DFT results

AgIn [C2/m], +3% biaxial strain in the (001) plane
functional: GGA-PBEsol
volume per atom: 21 Å^3/atom

WMoO6 [P4/nmm], at 2.5 GPa
functional: GGA-PBE
volume per atom: 14 Å^3/atom

AlMo3 [R-3m]
functional: GGA-PBEsol
volume per atom: 15 Å^3/atom

Sr2HfSnO6 [I4/m]
functional: WC
volume per atom: 13 Å^3/atom

Ti2TaWCo8 [P3m1]
functional: PET-OMat-S (machine-learned potential)
volume per atom: 12 Å^3/atom

CuCrSe2 [R-3m]
functional: PET-OMat-S (machine-learned potential)
volume per atom: 18 Å^3/atom
experimental value: CuCrSe2 (R3m): volume = 18.89 Å³/atom (diffraction)

SnSi4Ge5 [I-4]
functional: GGA-PBEsol
volume per atom: 22 Å^3/atom

InB2AlN4 [P3m1]
functional: GGA-PBE
volume per atom: 9 Å^3/atom

CdMnSeTe [R3m], -1% uniaxial strain along [0001]
functional: GGA-PBEsol
remark: not the ground state
volume per atom: 29 Å^3/atom

PtInGa [F-43m]
functional: r²SCAN
volume per atom: 20 Å^3/atom

Na2CoNiO4 [P-3m1], +1.6% biaxial strain in the (0001) plane
functional: GGA-PBEsol
volume per atom: 10 Å^3/atom

orthorhombic SrSnO3 [Pnma]
functional: PBEsol+D3(BJ)
volume per atom: 13 Å^3/atom
experimental value: volume = 13.13 Å³/atom (diffraction)

bcc Fe
functional: LDA
volume per atom: 10 Å^3/atom
experimental value: volume = 11.70 Å³/atom (8 K, diffraction)

GeTiO4 [P63]
functional: GGA-PBEsol
volume per atom: 21 Å^3/atom

CdSnPSb [R3m]
functional: GGA-PBEsol
volume per atom: 30 Å^3/atom

Co4InGaO7 [P63/mmc]
functional: PBE+U
volume per atom: 12 Å^3/atom